| compound | space group | system | method | result | measured |
|---|---|---|---|---|---|
| TaPd | #123 | (110) surface, d_slab = 3.9 Å | r2SCAN+SOC | work function Φ 4.1 eV | - |
| AgAlTe2 | I-42d | Mo substituting for Al, 1 in 8 | DFT-HSE06 | computed max. energy gap near EF 1.251 eV; computed ε(lowest unoccupied) − ε(highest occupied) 1.251 eV; net spin magnetization integrated over the cell 1 Bohr magnetons; maximum spin magnetic moment on a single atom 0.822 Bohr magnetons | undoped AgAlTe2 (I-42d): band gap 2.3 eV |
| Co2Cu2Ni3 | #2 | - | DFT-r2SCAN | D(E) averaged from about 0.4 eV below to about 0.4 eV above EF 0.882 states/eV per atom; spin polarisation in the vicinity of the Fermi level -68.08 %; maximum spin magnetic moment on a single atom 1.998 Bohr magnetons | - |
| La3P2S | #164 | (11-20) surface, d_slab = 8.4 Å | WC | work function Φ 2.5 eV | - |
| InGa3P4 | #38 | - | DFT-r2SCAN | length of lattice vector a 3.931 Å; lattice parameter b 7.881 Å; lattice parameter c 11.15 Å | - |
| ZrMn6Ge6 | #191 | - | DFT-PBEsol | length of lattice vector a 5.047 Å; lattice parameter c 8.010 Å | a = 5.142, c = 8.104 Å (300 K, neutron powder diffraction) |
| PtAu3 | - | (110) film, about 8 Å thick ({100} on the underlying cubic axes), with Ag for the outermost Au | DFT-HSE06 | work function Φ 4.4 eV | - |
| V2Se3SN6Cl4 | #1 | - | rev-vdW-DF2 | E_form -0.2 eV per atom | - |